GGA-PBE predicts that cubic La2ScAlO6 (Fm-3m, no. 225) has an atomic volume of 12.2 Å^3/atom.

GGA-PBE predicts that β-tridymite SiO2 (P63/mmc) has an atomic volume of 17.3 Å^3/atom. Experiment gives it a volume of 15.23 Å³/atom (diffraction).